Calculated properties

Formula; Space group; System; Functional; Remark; Conduction band minimum below the vacuum level [eV]; experiment
W2S3Se; Pm; sheet, 1 layer; PBE+D3(BJ); doubtful; 3.46; -
BiSbTe3; P21/m, monoclinic; two-dimensional (2D) nanosheet, 2 monolayers; PBEsol+D3(BJ); -; 4.22; -
tungsten molybdenum oxide (WMoO6); Amm2, orthorhombic; two-dimensional (2D) nanosheet, thickness 1 layer; DFT-r2SCAN; doubtful; 8.04; -
SnPbSSe (11-20); P3m1, trigonal; d_slab = 8.1 Å; WC; doubtful: the cells may differ in a second way, such as a distortion that only some of them made, so their differences needn't come from the stated change; 3.81; -
tin platinum selenide (SnPtSe4); C2/m, monoclinic; two-dimensional (2D) nanosheet, 2 monolayers; PBE+rVV10L; -; 4.84; -
Na2ClBr (11-20); R-3m, rhombohedral; d_slab = 4.0 Å; DFT (LDA); -; 2.37; -
magnesium zinc oxide (MgZn3O4); Cm, monoclinic; (010) face, d_slab = 6.6 Å; HSE06@PBE; -; 3.94; -
CO2; -; (0001) film, about 8 Å thick, with S for the outermost O; DFT-PBEsol; doubtful; 3.61; -
gallium aluminum nitride (GaAlN2); P4/mmm, tetragonal; (110) face, d_slab = 18.6 Å; BLYP; -; 3.51; -
Ga2TeSe; P63mc, hexagonal; two-dimensional (2D) nanosheet, 3 monolayers; r²SCAN+D3(BJ); doubtful; 3.64; -
GaPN2O (010); Cm, monoclinic; d_slab = 13.2 Å; DFT-PBEsol; -; 4.35; -
SnGeSi; Cm; (010) surface, 8.3 Å film, hydrogen-capped; DFT-HSE06; -; 3.11; -
Ta2O5; Pmmn; (010) surface, 13.0 Å film; HSE06@PBE; -; 4.02; Ta2O5 (phase not stated): electron affinity 3.2 eV
GeSb2Se4; -; two-dimensional (2D) nanosheet; HSE06@PBE; doubtful: the step to a band edge, which was taken from another method's bands, may not hold here; 4.61; -
WMo2S3Se3; Cm, monoclinic; two-dimensional (2D) nanosheet, 2 monolayers; rev-vdW-DF2; doubtful; 3.91; -
delafossite silver indium oxide (11-20); R-3m, rhombohedral; d_slab = 4.9 Å; DFT-PBEsol; -; 4.47; -
corundum-type indium oxide (0001); R-3c, rhombohedral; d_slab = 9.8 Å; DFT (LDA); -; 5.68; In2O3 (Ia-3): electron affinity 4.3 eV
mercury zinc oxide (HgZnO2); P3m1, trigonal; (11-20) face, d_slab = 6.7 Å; DFT-PBEsol; -; 4.98; -
indium gallium arsenide (InGaAs2); -; (100)-cut slab, t_film ≈ 12 Å, surface ∥ parent {11-20}_hex, Sb replacing the outermost As; DFT-HSE06; -; 3.60; -
germanium dioxide (GeO2); -; (001)-cut slab, thickness of about 11 Å, with substitution of the outermost O by S; DFT-PBEsol; -; 5.06; -
GeSiO4; Pc; (010) surface, 21.2 Å film; DFT-PBEsol; -; 5.06; -
ferroelectric orthorhombic zirconia (100); -; d_slab = 10.5 Å; HSE06@PBE; -; 3.06; ZrO2 (phase not stated): electron affinity 2.4 eV
α-zinc diphosphide (001); P43212, tetragonal; d_slab = 9.2 Å; DFT-PBEsol; -; 3.68; -
GeSi3 (001); P2/m, monoclinic; slab thickness 13.4 Å, H-passivated; DFT-r2SCAN; -; 3.68; -
In2PBr; Pmn21, orthorhombic; two-dimensional (2D) nanosheet, 2 monolayers; HSE06@PBE; -; 5.19; -
NaHS; -; (100) film, about 11 Å thick (on the ordered crystal's own axes); LDA+SOC; -; 2.36; -
Pb3SSeTe; P3m1; (11-20) surface, 6.5 Å film; HSE06@PBE; -; 3.90; -
yttrium scandium aluminum oxide (Y2ScAlO6); P-6m2, hexagonal; (11-20) face, d_slab = 5.3 Å; DFT-PBEsol; -; 1.91; -
strontium calcium cadmium bromide (Sr3CaCd4Br16); -; two-dimensional (2D) nanosheet; DFT (LDA); -; 4.58; -
GST124 (GeSb2Te4); -; bismuth-for-antimony substitution (site 1 of 2) in a sheet, 1-in-8 replacement; WC; doubtful; 4.34; -
Pb4SnS2Te3 (11-20); R-3m, rhombohedral; d_slab = 4.4 Å; HSE03; -; 3.37; -
wurtzite indium antimonide (10-10); -; d_slab = 15.9 Å; DFT-HSE06; -; 3.83; InSb (F-43m): electron affinity 4.59 eV